First-principles data

When YInO3 [R3c] is calculated with HSEsol, the volume is 13.2 Å³ per atom. Experimentally, YInO3 (P63cm) has a volume of 13.86 Å³/atom (diffraction). We ran EAM (force field) on Au3Cu [No. 139] ((100) in-plane biaxial strain of -1.2%) and found that its volume is 15.3 Å³ per atom. Measurements on unstrained Au3Cu (Pm-3m) find a volume of 15.58 Å³/atom (diffraction). When AgPdAl2 [Fm-3m] is calculated with r2SCAN-L, the volume is 15.1 Å³ per atom. We ran PET-MAD-S 1.6 (machine-learned potential) on ordered Sc0.4In0.2Al0.4N [No. 166] ((0001) in-plane biaxial strain of -2.4%) and found that its volume is 9.9 Å³ per atom. We ran PBEsol on ScPdGaAl4 [No. 123] and found that its volume is 16.8 Å³ per atom. We ran HSE03 on Y3Co2Ga [No. 123] and found that its volume is 21.5 Å³ per atom. We ran r²SCAN on ordered BeZn0.5Hg0.5S2 [No. 111] ((001) in-plane biaxial strain of -0.5%) and found that its volume is 18.1 Å³ per atom. We ran PET-OMAD-S (machine-learned potential) on ZnSbAs2 [Cm] and found that its volume is 21.6 Å³ per atom. We ran MACE-MPA-0 (machine-learned potential) on ordered LaIn0.5Ga0.5O3 [No. 148] and found that its volume is 13.2 Å³ per atom. When InAu2Sb [No. 6] (-0.75% uniaxial deformation along [010]) is calculated with HSE06 (remark: doubtful: it relaxed to a cell whose proportions differ from the given one's by over 8%), the volume is 21.9 Å³ per atom. We ran r2SCAN+D3(BJ) on γ-H4NI and found that its volume is 13.4 Å³ per atom. When ordered CsTaTe0.5S0.5Se2 [No. 1] is calculated with r2SCAN0, the volume is 32.3 Å³ per atom. We ran SCAN on SrZnOTe [No. 186] and found that its volume is 23.3 Å³ per atom. When LaAuO2 [R-3m] (+1.5% biaxial strain in the (0001) plane) is calculated with MACE-MPA-0 (machine-learned potential), the volume is 20.0 Å³ per atom. When ordered RbCd0.5Zn0.5Bi [No. 187] is calculated with PBEsol0, the volume is 37.2 Å³ per atom. When CsSnBr3 [No. 167] is calculated with r²SCAN, the volume is 39.3 Å³ per atom. When Cu2ZnI4 [No. 121] (+1% uniaxial deformation along [100]) is calculated with r²SCAN, the volume is 31.5 Å³ per atom. When TaCo2In [No. 225] is calculated with LDA (remark: doubtful), the volume is 13.6 Å³ per atom. When Cs2ZrBr5I [I4mm] (+1.6% biaxial strain in the (100) plane) is calculated with r²SCAN, the volume is 39.6 Å³ per atom. We ran SevenNet-l3i5 (machine-learned potential) on RbAg2YCl6 [R-3] and found that its volume is 33.1 Å³ per atom. When Nb3Au2 [No. 139] ((001) in-plane biaxial strain of +2.4%) is calculated with mBEEF, the volume is 17.7 Å³ per atom. As measured, unstrained Nb3Au2 (I4/mmm) has a volume of 17.34 Å³/atom (diffraction). We ran PBEsol on Rb2NaInF6 [I4/m] (+1.2% biaxial strain in the (110) plane) and found that its volume is 16.7 Å³ per atom. We ran PBEsol on ordered AuTe0.5S0.5 [No. 36] and found that its volume is 23.7 Å³ per atom. When SrZnTeO5 [No. 15] is calculated with r²SCAN, the volume is 13.6 Å³ per atom.